Simulation summary

compound, symmetry, method, volume per atom [Å³/atom], expt.
Ca5Zn4Sn, P4/mmm, r2SCAN, 25.1, -
LuSeCl, Pmmn, r2SCAN+rVV10, 27.0, -
LaNb2Ga4, I4/mmm, r2SCAN, 18.9, -
GdPt3, Pm-3m, r2SCAN, 17.5, volume 17.12 Å³/atom (diffraction)